First-principles data

formula & symmetry & case & method & remark & result & observed \\
\hline
ordered Sn0.5Ge0.5C7 & P-4m2, #115 & +0.5% biaxial strain in the (001) plane & PBE & - & lattice constant a 5.605 Å; c 3.939 Å; density 4.825 g/cm^3; average nearest-neighbour interatomic distance 1.676 Å; shortest center-to-vertex distance in the Sn coordination polyhedron 1.951 Å; first-shell Sn bond distance (max.) 1.951 Å & - \\
Ni3Cu3Sn2 & Pm, #6 & - & PBE & - & V/N 13.7 Å3/atom & - \\
ScCuSTe & Pmm2, #25 & - & LDA & doubtful: it includes the strain energy of another functional's geometry & formation enthalpy -0.99 eV per atom & - \\
ZrSe2 & P-3m1, #164 & +2% uniaxial strain along [1-100] & PBE+D3(BJ) & - & frequency of the lowest Γ-point optical mode (negative values denote imaginary frequencies) 99.91 1/cm & - \\
NbMo2WSe8 & Pmm2, #25 & +0.75% biaxial strain in the (010) plane & rVV10 & - & V/N 21.9 Å3/atom & - \\
Sn2Si4C3Ge3 & Cm & +2.4% biaxial strain in the (010) plane & PBEsol & - & V/N 17.2 Å3/atom & - \\
EuTe & Fm-3m, #225 & -2% uniaxial strain along [111] & PBEsol & doubtful & density of states within about 0.2 eV of the Fermi energy 0.730 states/eV per atom; spin polarization P close to the Fermi level 83.23 % & - \\
moschelite (HgI) & I4/mmm, #139 & +1.5% uniaxial strain along [100] & MACE-MPA-0+D3(BJ) (machine-learned potential) & - & strain energy E_s 0.146 meV/atom; axial stress under uniaxial loading (tensile positive) 0.088 GPa & - \\
AgAl & R-3m, #166 & - & TPSS & - & density of states within about 0.2 eV of the Fermi energy 0.341 states/eV per atom & - \\
Nb3WC2 & Cm & -1% uniaxial strain along [001] & SCAN & - & density of states within about 0.2 eV of the Fermi energy 0.405 states/eV per atom & - \\
NiPt3Ge2Si2 & Pm, #6 & - & MACE-MPA-0 (machine-learned potential) & - & Hill-averaged shear modulus G_H 56.97 GPa; E_VRH 152.6 GPa; ν_H 0.340; polycrystalline longitudinal sound velocity 4.520 km s⁻¹; v_t (polycrystal) 2.228 km s⁻¹; Debye temperature from elastic wave velocities 300.1 K & - \\
bcc Ni & - & - & PBEsol & - & density of states within about 0.2 eV of the Fermi energy 1.674 states/eV per atom; mean carrier speed at the Fermi energy 2.650 10⁵ m/s; spin polarization P close to the Fermi level -62.63 %; largest on-site spin moment 0.552 Bohr magnetons & Ni (Fm-3m): ordered moment = 0.62 μB (for Ni, neutron scattering) \\
InTe & P6_3/mmc, #194 & - & PET-OMat-S+D3(BJ) (machine-learned potential) & - & relative energy vs. the C2/m polymorph 10.41 meV/atom & - \\
Zn4Te3S & Cm & - & LDA & - & formation enthalpy -0.50 eV per atom & - \\
SnPbSSe & - & ultrathin sheet, -1.5% biaxial strain in its plane & LDA & - & CBM effective mass 0.15 m_0 & - \\
Cd2Hg2S3Se & P3m1, #156 & - & TASK & - & theoretical bandgap 0.90 eV & - \\
LaTi2RuO6 & Cm & - & PBEsol & - & average distance from the Ru site to its 2 nearest neighbors 2.254 Å & - \\
MgZnIn4O8 & F-43m, #216 & - & PBE & - & theoretical minimum direct energy gap 1.482 eV & - \\
W2Cu3Co3 & Amm2, #38 & - & LDA & - & V/N 11.5 Å3/atom & - \\
Ba3AsPO8 & R3m, #160 & +3% uniaxial strain along [0001] & PBEsol+D3 & - & CBM effective mass 0.49 m_0 & - \\
ordered Ge0.5Si0.5O2 & I4_1md, #109 & +1% biaxial strain in the (001) plane & PBE+D3(BJ) & - & V/N 8.9 Å3/atom & - \\
CdZnSeTe & P3m1, #156 & -1% biaxial strain in the (0001) plane & PET-OMat-S (machine-learned potential) & - & strain energy E_s 1.328 meV/atom; average in-plane stress (σ_xx + σ_yy)/2 (tensile > 0) -0.721 GPa & - \\
zinc-blende Si0.5Ge0.5 & - & -0.75% biaxial strain in the (001) plane & PBEsol & - & V/N 21.3 Å3/atom & - \\
Ti3WCo8 & R3m & - & SevenNet-l3i5 (machine-learned potential) & - & bulk elastic modulus 195 GPa & - \\